Compound; Space group; System; Theory; Remark; Result; observed
ordered Cd₀.₈Hg₀.₂O; I4/m; -; r2SCAN; -; volume 13.3 Å³ per atom; -
ordered InSb₀.₇₅P₀.₂₅; Cm; -; HSE06; -; formation energy -0.21 eV per atom; -
Hf₂SnS₄TeSe; Cm; -; LDA; -; volume 23.9 Å³ per atom; -
TiAs2O6F2; P-3m1; -; rVV10; without LO-TO splitting; highest zone-center phonon frequency 955 cm⁻¹; -
ordered Cd₀.₈Hg₀.₂S₀.₆Te₀.₄; R3m; -; HISS+SOC; -; computed band gap 0.32 eV; -
ordered W₀.₇₅Mo₀.₂₅S₁.₂₅Se₀.₇₅; P3m1; -0.8% uniaxial strain parallel to [112̄0]; HSE06+D3(BJ); -; volume 17.4 Å³ per atom; -
LaNiPdAs2; I-4m2; -; rev-vdW-DF2; -; density of states within about 0.2 eV of the Fermi level 0.409 states/eV per atom; -
B₆PAs₃Sb₂; P3m1; -; PBEsol; -; "elastic constant C13 28.96 GPa; elastic constant C33 349.3 GPa; elastic constant C44 92.29 GPa; Poisson's ratio (Hill average) 0.159; Vickers hardness (empirical estimate) 17.20 GPa; longitudinal speed of sound in a polycrystal 7.244 km/s"; -
ordered Cd₀.₂₅Hg₀.₅Zn₀.₂₅Te₀.₂₅S₀.₇₅; Amm2; under +6.75% shear between [010] and [001]; r2SCAN; -; "energy relative to the unstrained cell 10.38 meV/atom; shear stress 1.867 GPa"; -
W2TiMoTe8; P-6m2; +1.5% uniaxial strain along [11-20]; LDA; -; computed band gap 0.00 eV; -
Ti₂PdSi₂; Immm; -; PBEsol; -; volume 14.7 Å³ per atom; -
Y₅Ag; P4/mmm; -; PBEsol; -; resistivity at 300 K 58.3 μΩ cm; -
Ta₂P₃; P6̄m2; -; HISS+SOC; -; density of states within about 0.2 eV of the Fermi level 0.428 states/eV per atom; -
AlInGa₄P₄Sb₂; P1; -; r2SCAN+SOC; -; hole mass (harmonic mean over directions) 0.181 m_e; -
VS; Pnma; -1% biaxial strain in the (001) plane; vdW-DF2; -; volume 15.0 Å³ per atom; unstrained VS (Pnma): volume 14.11 Å³/atom (diffraction)
InB₃N₃As; R3m; -; PET-OMAD-S (machine-learned potential); -; formation energy -0.10 eV per atom; -